When FeB-type hafnium monosilicide is calculated with PBE+D3, the ΔHf is -0.9 eV/atom. When it is measured, the formation enthalpy is -34 kcal/mol, or -0.737 eV/atom (298 K, listed as formation energy).
We ran PET-OMat (a learned potential that was trained on PBE), at its own relaxed structure and not DFT's on B2 ScRh and found that its ΔHf is -1.0 eV/atom. Experimentally, ScRh (Pm-3m) has a formation enthalpy of -189 kJ/mol, or -0.979 eV/atom.
When Na₂CdSnS₄ in C2, no. 5 is calculated with HSE06+D3, the ΔHf is -0.9 eV/atom.
We ran BEEF-vdW on RbCu₂VS₄ in Ama2, no. 40 and found that its ΔHf is -0.9 eV/atom.
We ran BEEF-vdW on trirutile cobalt antimonate and found that its ΔHf is -1.2 eV/atom.
When Ba2YGaTe5 in Cmc21 is calculated with DFT-PBEsol, the ΔHf is -1.3 eV/atom.
When Cs₂Ba₃(P₂O₇)₂ in P2₁2₁2₁, no. 19 is calculated with BLYP, the ΔHf is -2.7 eV/atom.
When wolframite-type indium niobate is calculated with r²SCAN+D4, the ΔHf is -2.6 eV/atom.
We ran RPBE on LBO (lithium triborate) (remark: it relaxed far from the starting structure) and found that its ΔHf is -2.3 eV/atom. As measured, LiB3O5 (Pna21) has a formation enthalpy of -1113.7 kcal/mol for Li2B6O10 (polycrystal, 298 K, solution calorimetry).
When nickel oxide (NiO) in Fm3̄m, no. 225 is calculated with r²SCAN+U, the ΔHf is -1.2 eV/atom. As measured, it has a formation enthalpy of -239.7 kJ/mol (rocksalt, 298 K).
We ran PBE0 on Bi2MoO6 in P21/c and found that its ΔHf is -1.6 eV/atom.
We ran rVV10 on ScAg2 in I4/mmm and found that its ΔHf is -0.3 eV/atom.